When BaSi7P10 (P1) is calculated with PET-MAD-S 1.6+D3(BJ) (machine-learned potential), the volume is 20.3 Å³/atom.

When ZrAl3-type Pd3In (+1% isotropic strain within the (001) plane) is calculated with r2SCAN, the energy relative to the unstrained cell is 1.071 meV/atom and the mean in-plane stress, positive in tension is 1.065 GPa.

We ran EAM (force field) on Mg2Cu (Fm-3m) and found that its longitudinal speed of sound in a polycrystal is 3.763 km/s, its transverse speed of sound in a polycrystal is 0.991 km/s and its elastic Debye temperature is 119.3 K.

When Hf2Zr6ON (Fm-3m) is calculated with PBEsol, the density of states within about 0.2 eV of the Fermi level is 0.765 states/eV per atom.

We ran r2SCAN+rVV10 on VSn2S4Se2 (C2/m) and found that its magnetic moment is 0.12 μB/atom.

When CdPbSSe (R3m) (keeping the MgPbSSe lattice) is calculated with HSE06, the calculated smallest direct gap is 1.619 eV.

When AgGaP2Se6 (P-31c) (+1% isotropic strain within the (0001) plane) is calculated with CHGNet 0.3.0+D3(BJ) (machine-learned potential) (remark: doubtful: it relaxed to a cell whose proportions differ from the given one's by over 8%), the volume is 21.8 Å³/atom. When unstrained AgGaP2Se6 (P-31c) is measured, the volume is 23.44 Å³/atom (diffraction).

We ran SCAN on PdS (P63/mmc) and found that its volume is 16.2 Å³/atom. Experimentally, PdS (P42/m) has a volume of 17.07 Å³/atom (diffraction).

When Cs2U2O7 (C2/m) (+1.5% isotropic strain within the (001) plane) is calculated with r2SCAN, the energy relative to the unstrained cell is 5.010 meV/atom and the mean in-plane stress, positive in tension is 2.662 GPa.

When Zn3InAlTe6 (R3) is calculated with PET-OMat-S (machine-learned potential) (remark: without LO-TO splitting), the highest zone-center phonon is 297 cm-1.

We ran PET-OMat-S (machine-learned potential) on Ni2CrAl3O8 (R-3m) and found that its bulk modulus is 181 GPa.

We ran PBEsol+DMFT on RuCuZn2 (Pm-3m) and found that its largest lasting moment of a d shell in the paramagnet is 0.528 μB, its largest instantaneous moment of a d shell is 1.488 μB and its mass enhancement of the quasiparticles is 1.345.